{"formula": "B2 CoFe", "lab value": "volume 11.66 Å³/atom (diffraction)", "xc": "EAM (force field)", "V/N [Å3/atom]": 11}
{"formula": "Mg3ZnN2O", "sg": "P4/mmm", "xc": "rVV10", "V/N [Å3/atom]": 11}
{"formula": "rhombohedral ordered Cd0.5Hg0.5S", "sg": "R3m, No. 160", "case": "-0.75% biaxial strain in the (10-10) plane", "xc": "Stillinger-Weber (force field)", "V/N [Å3/atom]": 25}
{"formula": "tetragonal Cu1 Ga1 Ni2", "sg": "P4/mmm, No. 123", "xc": "r²SCAN", "V/N [Å3/atom]": 11}
{"formula": "hexagonal Cu1 Ge1 Sc1", "sg": "P6_3/mmc, No. 194", "xc": "PET-OMat-S (machine-learned potential)", "V/N [Å3/atom]": 17}
{"formula": "trigonal S1 Te3 V1 W1", "sg": "P3m1, No. 156", "case": "spins ferromagnetic", "xc": "r2SCAN+rVV10", "V/N [Å3/atom]": 24}
{"formula": "monoclinic Bi1 Ge2 Sb3 Te8", "sg": "Pm, No. 6", "xc": "rev-vdW-DF2", "V/N [Å3/atom]": 32}
{"formula": "monoclinic C4 Mo1 Ti2 V4 W1", "sg": "Cm, No. 8", "xc": "r²SCAN", "V/N [Å3/atom]": 12}
{"formula": "PSF3", "sg": "Pmn21", "xc": "SevenNet-0+D3(BJ) (machine-learned potential)", "remark": "doubtful: it relaxed to a cell whose proportions differ from the given one's by over 8%", "V/N [Å3/atom]": 18}
{"formula": "tetragonal Ag1 As2 Te2 Y3", "sg": "P-4m2, No. 115", "xc": "PET-MAD-S 1.6 (machine-learned potential)", "V/N [Å3/atom]": 31}
{"formula": "hexagonal Hf3 In3 Ir1 Pd1", "sg": "P-6, No. 174", "xc": "GGA-PBEsol", "V/N [Å3/atom]": 19}
{"formula": "monoclinic Ba2 O4 Si1", "sg": "P2_1/m, No. 11", "case": "-1.2% biaxial strain in the (100) plane", "lab value": "unstrained Ba2 O4 Si1 (Pnma): volume 15.84 Å³/atom (diffraction)", "xc": "r²SCAN", "V/N [Å3/atom]": 17}